Benchmark for Rh2CoSn (I4/mmm)

Lattice constant c
- calculated, PBEsol: 7.137 Å
- measured: 6.906 Å (tetragonal, 293 K)
- measured: 6.9 Å

Net moment
- calculated, MS1: 0.537 μB/atom
- calculated, PBE: 0.573 μB/atom
- calculated, r²SCAN: 0.69 μB/atom
- calculated, WC: 0.546 μB/atom
- calculated, MVS: 0.663 μB/atom
- calculated, PBEsol+SOC: 0.549 μB/atom
- calculated, PBEsol: 0.551 μB/atom
- calculated, N12: 0.49 μB/atom
- calculated, LDA: 0.52 μB/atom
- calculated, HSE06: 0.6 μB/atom
- measured: 0.61 μB (saturation moment per atom)

Lattice constant a
- calculated, PBEsol: 3.995 Å
- measured: 4.14 Å